Calculated properties

Crystal & Space group & Case & Functional & Calculated minimum vertical band gap [eV] & expt. \\
\hline
hexagonal silicon dioxide & P6$_{2}$22, hexagonal & - & PBE+D3(BJ) & 5.835 & SiO2 (P42/mnm): optical gap 8.75 eV (single crystal, 290 K, optical absorption threshold) \\
trigonal ordered In$_{0.25}$Ga$_{0.75}$Se & P3m1, trigonal & - & PBE0@PBE & 1.914 & - \\
trigonal ordered Hg$_{0.25}$Zn$_{0.75}$S & P3m1, trigonal & - & GW (G₀W₀@PBE) & 1.445 & - \\
rhombohedral YSc$_{2}$Ga$_{2}$N$_{5}$ & R3m, rhombohedral & at the lattice parameters of YSc$_{2}$In$_{2}$N$_{5}$ & DFT-LDA & 1.575 & - \\
WMoTe4 & P-6m2 & +3% biaxial strain in the (0001) plane & LDA (VWN) & 0.693 & - \\
tetragonal Mg$_{2}$ZnO$_{3}$ & I4/mmm, tetragonal & ε_[100] = -0.8%, uniaxial & PBE0@PBE & 5.782 & - \\
tetragonal B$_{2}$NP & P-4m2, tetragonal & - & GFN1-xTB (tight binding) & 3.319 & - \\
trigonal ordered Ga$_{0.5}$Al$_{0.5}$BN$_{2}$ & P3m1, trigonal & at 8 GPa & GGA-PBEsol & 2.713 & - \\
monoclinic Cs$_{2}$BiPO$_{4}$ & C2, monoclinic & - & HSE06 hybrid DFT & 2.910 & - \\
hexagonal In$_{2}$PI & P-6m2, hexagonal & - & rev-vdW-DF2 & 0.604 & - \\
As2Te3 & - & sheet, +1.5% uniaxial strain along a shortest lattice vector, other dimensions held & HSE06 hybrid DFT & 1.199 & - \\
S & P3221 & - & DFT-LDA & 1.934 & - \\
monoclinic Hg$_{2}$ZnSe$_{3}$ & C2, monoclinic & - & PBE+D3 & 1.050 & - \\
Mg3ZnO4 & Cmmm & +2.4% biaxial strain in the (001) plane, other dimensions held & GGA-PBE & 2.900 & - \\
hexagonal gallium(III) phosphide & P6$_{3}$/mmc, hexagonal & - & optB88-vdW & 0.922 & GaP (zincblende, F-43m): smallest direct gap 2.89 eV (0 K) \\
GeSnO4 & Cmmm & - & r2SCAN0 & 3.637 & - \\